{"compound": "orthorhombic CaGe", "space_group": "No. 63", "method": "DFT-PBEsol", "remark": "without LO-TO splitting", "top optical phonon [cm-1]": 223}
{"compound": "B19 MoPt", "method": "DFT-PBEsol", "remark": "without LO-TO splitting", "top optical phonon [cm-1]": 227}
{"compound": "tetragonal Sb₂GaP₂As", "space_group": "No. 119", "method": "PET-OMAD-S (machine-learned potential)", "remark": "without LO-TO splitting", "top optical phonon [cm-1]": 332}
{"compound": "trigonal Ta₂VMoC₂", "space_group": "No. 156", "method": "MACE-MPA-0 (machine-learned potential)", "remark": "without LO-TO splitting", "top optical phonon [cm-1]": 599}
{"compound": "tetragonal LiNiBC", "space_group": "No. 129", "method": "DFT-PBEsol", "remark": "without LO-TO splitting", "top optical phonon [cm-1]": 1236}
{"compound": "rock-salt ScS", "space_group": "Fm-3m", "system": "+3% biaxial strain in the (111) plane", "method": "DFT-PBEsol", "remark": "without LO-TO splitting", "top optical phonon [cm-1]": 308}
{"compound": "hexagonal Li3P", "space_group": "P63/mmc", "system": "+1% biaxial strain in the (0001) plane", "method": "PET-OMat-S (machine-learned potential)", "remark": "without LO-TO splitting", "top optical phonon [cm-1]": 478}
{"compound": "fluorite cadmium fluoride", "space_group": "No. 225", "method": "PET-OMAD-S (machine-learned potential)", "remark": "without LO-TO splitting", "top optical phonon [cm-1]": 301, "lab value": "highest zone-centre phonon 315 cm⁻¹ (300 K, Raman scattering)"}